compound & space group & case & experiment & functional & atomic volume [Å^3/atom] \\
\hline
CdTe & P42/mnm & - & CdTe (F-43m): volume 34.01 Å³/atom (diffraction) & GGA-PBEsol & 36.2 \\
CoI3 & C2/m & -1.6% uniaxial strain along [010] & - & r²SCAN+rVV10 & 30.8 \\
ScAl3N4 & R3m & - & - & GGA-PBEsol & 11.4 \\
Li2HgBr4 & Fmm2 & - & - & GGA-PBEsol & 28.4 \\
Co2V2Se3S3 & Pm & - & - & vdW-DF3-opt2 & 15.9 \\
Pt5Al6 & Immm & - & - & TM & 14.9 \\
C10H7F2N3O & P-1 & at 2 GPa & C10H7F2N3O (P-1) at ambient pressure: volume 10.66 Å³/atom (294 K, diffraction) & HSE06+D3 & 9.1 \\
Nb7Si & I4/mmm & - & - & AM05 & 16.9 \\
Mn2SeTe & Cm & - & - & PET-OMat-S (machine-learned potential) & 29.0 \\
In3Ga4N6As & Cm & - & - & PET-OMat-S (machine-learned potential) & 14.9 \\
Ag5Si & Amm2 & - & - & GGA-PBEsol & 16.3 \\
FeIr3 & Pm-3m & - & - & GGA-PBEsol & 13.2 \\
Ga4In3P5As2 & R3m & +3% biaxial strain in the (0001) plane & - & r2SCAN meta-GGA & 24.4 \\
MgPd4Pt4 & I4/mmm & - & - & PET-OMat-S (machine-learned potential) & 15.5 \\
CaPdCuGa2 & I-4m2 & at 7.5 GPa & - & r2SCAN meta-GGA & 16.9 \\
YMnFeSi2 & F222 & at 3 GPa & - & PET-OMat-S (machine-learned potential) & 15.0 \\